Computed values

* In3Ir4Fe [P4/mmm], +2.4% biaxial strain in the (001) plane, other dimensions held: LDA magnetization M 0.52 μ_B/atom
* FeIr2 [C2/m], spins parallel: TM magnetization M 0.78 μ_B/atom
* Co3MoB2 [P6/mmm], on the lattice of NbCo3B2: PBEsol (remark: doubtful) magnetization M 0.00 μ_B/atom
* InFeY [C2/m]: PBEsol magnetization M 0.15 μ_B/atom
* MnCo2Zn3 [Cmmm], +1% biaxial strain in the (001) plane: MS0 magnetization M 1.09 μ_B/atom
* Al2Mn3PdZr2 [P3m1], spins ferromagnetic: MS0 magnetization M 1.26 μ_B/atom
* AlPt3Fe2 [Cmmm], spins alternating (100) planes: MS0 magnetization M 0.00 μ_B/atom
* CoZr2As2 [P6_3/mmc]: PBEsol magnetization M 0.11 μ_B/atom
* GaPu [I4/mmm], +2.25% uniaxial strain along [110]: r²SCAN magnetization M 2.75 μ_B/atom
* CoV4Nb [F-43m]: HISS magnetization M 0.55 μ_B/atom
* Ni4FePd4 [I4/mmm]: HSE06 magnetization M 0.90 μ_B/atom
* UCuAs2 [P4/nmm], +1.5% biaxial strain in the (001) plane: OFR2 magnetization M 0.55 μ_B/atom; vs measured: unstrained UCuAs2 (P4/nmm): saturation moment per atom = 0.3175 μB (single crystal, magnetisation)
* CdZnCe [P6_3/mmc]: HSE06 magnetization M 0.46 μ_B/atom
* CuCoRuTi3 [I4/mmm], +0.75% biaxial strain in the (001) plane: PBEsol magnetization M 0.10 μ_B/atom
* CoTiGe [P-62m], at 5 GPa: MS2 magnetization M 0.32 μ_B/atom
* CrSI [Pmmn]: LDA (VWN)+U magnetization M 1.00 μ_B/atom
* titanium (Ti) [Pm-3n]: PBEsol magnetization M 0.36 μ_B/atom
* Hg3MnSe4 [P-43m], +0.5% biaxial strain in the (111) plane: HSEsol magnetization M 0.62 μ_B/atom
* UPt4Au [F-43m]: MS1 magnetization M 0.25 μ_B/atom
* Au3V [Pm-3m]: PBEsol magnetization M 0.85 μ_B/atom
* Zr2VTe4 [P-1]: r²SCAN magnetization M 0.00 μ_B/atom
* infinite-layer CoCaO2 [P4/mmm], at 4 GPa: OFR2 magnetization M 0.38 μ_B/atom
* YGdO4 [Cm], on the lattice of LuYO4: PBEsol+SOC magnetization M 1.16 μ_B/atom
* ErSH [P-6m2]: LDA magnetization M 0.97 μ_B/atom